Simulation summary

r2SCANh run on rhombohedral ordered Hg0.2Cd0.8S0.2Te0.8 (space group R3m), +1.6% (0001) biaxial strain finished: computed smallest direct gap = 0.805 eV
r²SCAN run on RbMgCl3 (space group Pm-3m) finished: static dielectric constant = 8.5
PBEsol run on trigonal Cd3Mg3Se5Te (space group P3m1) finished: formation energy = -0.82 eV/atom
B3PW91 run on tetragonal Cu2GaBTe4 (space group I-4), under uniaxial strain of +1% in the [100] direction, other dimensions fixed finished: computed band gap = 1.96 eV
HSE06 run on monoclinic ordered CuGaSe1.5Te0.5 (space group C2), [100], [010] shear strain component = +1.2% finished: computed smallest direct gap = 1.306 eV, energy relative to the unstrained cell = 0.427 meV/atom, shear stress = 0.485 GPa
r2SCAN+D3(BJ)-ATM run on monoclinic ordered Zr0.5Ti0.5Br4 (space group P2) finished: static dielectric constant = 7.0
HSE06 run on tetragonal ordered Sr0.5Ca0.5B2C2 (space group I422) finished: computed band gap = 0.94 eV
r2SCAN+D3(BJ) run on HfZrS4 (space group P2/m), -1% uniaxial strain along [010] finished: volume = 22.7 Å³/atom
r2SCAN0 run on tetragonal ordered Sn0.5Ge0.25Si0.25 (space group P-4m2), at p = 8 GPa finished: computed smallest direct gap = 1.610 eV
r²SCAN run on trigonal HfTi2GeC4 (space group P3m1) finished: mean electron effective mass = 0.53 m_e
r2SCAN+D3(BJ)-ATM run on monoclinic Ba2LaNbO6 (space group C2/m) finished: volume = 16.1 Å³/atom; vs experiment: volume = 15.61 Å³/atom (300 K, diffraction)
PBEsol run on trigonal KTlS (space group P3m1) finished: lowest optical phonon at the zone centre (negative if imaginary) = 86.95 cm⁻¹, mean electronic relative permittivity = 5.739, long-wavelength refractive index (mean over directions) = 2.396, birefringence (extraordinary less ordinary index) = -0.265
PBEsol run on BC8 Si, -1% (001) biaxial strain (remark: without LO-TO splitting) finished: highest zone-center phonon frequency = 472 cm-1; vs experiment: unstrained Si (Fd-3m): highest zone-centre phonon = 523 cm⁻¹ (298 K, Raman scattering)
r²SCAN run on Zr2C (space group C2/m) finished: volume = 17.3 Å³/atom
GLLB-SC run on wurtzite GaP (space group P6_3mc), -0.8% axial strain in the [11-20] direction finished: computed smallest direct gap = 2.279 eV; vs experiment: GaP (wurtzite, P63mc): band gap = 2.13 eV (nanostructure, 4 K)
HSE06 run on Pt2Mo-type VNi2 (remark: without LO-TO splitting) finished: highest zone-center phonon frequency = 283 cm-1